Calculated properties

formula	symmetry	method	volume [Å³ per atom]	measured
cubic Na₃SbSe₄	I-43m, #217	r2SCAN+rVV10	25.5	volume 26.38 Å³/atom (diffraction)
CuMnInSe₃	Cm, #8	r2SCAN+rVV10	24.4	-
ScHf3N	Pmn21	DFT-PBEsol	18.1	-
ellisite (Tl₃AsS₃)	-	DFT (r2SCAN)	27.7	volume 26.41 Å³/atom (diffraction)
CrNi₃Sb₄	P-3m1, #164	DFT (r2SCAN)	18.1	-
SrCu₂O₂	I4₁/amd, #141	r2SCANh	14.6	-
AgPbCuHgTe4	I-4	r2SCAN+rVV10	32.3	-
Ca7Ce8CrRe8H48	F-43m	DFT (r2SCAN)	10.9	-
Sc5MgIn3	P63/mcm	DFT (r2SCAN)	22.7	-
YBiTe₃	R3m, #160	rev-vdW-DF2	34.3	-
Li₆HfZr₂N₆	P-31m, #162	DFT (r2SCAN)	10.0	-
Sr₃Ag₃Cd₂	Cmcm, #63	DFT (r2SCAN)	28.6	-
RbCrF₄	C2/c, #15	r2SCAN+U	14.8	-
Cu₂HgO₄	I4₁/a, #88	DFT (r2SCAN)	11.1	-
Zr5O2N4	C2/m	DFT (r2SCAN)	12.7	-
Rh₃₁Sb	Pm-3m, #221	DFT (r2SCAN)	13.9	-
Bi3Te4	R-3m	r2SCAN+rVV10	34.5	-
CaPbAl₄O₈	P2₁, #4	DFT (r2SCAN)	13.5	-
LaTh₂As₃	Immm, #71	r2SCAN+rVV10	27.6	-
LaFeGe₃	I4mm, #107	DFT (r2SCAN)	19.3	volume 19.01 Å³/atom (295 K, diffraction)
Mo3Mn3B8	Pmm2	DFT (r2SCAN)	8.9	-
V₅AlC₂	Immm, #71	DFT (r2SCAN)	11.4	-
ScIn₂Se₄	R-3m, #166	rev-vdW-DF2	27.7	-
CsGaP	C2/m, #12	r2SCAN+rVV10	35.4	-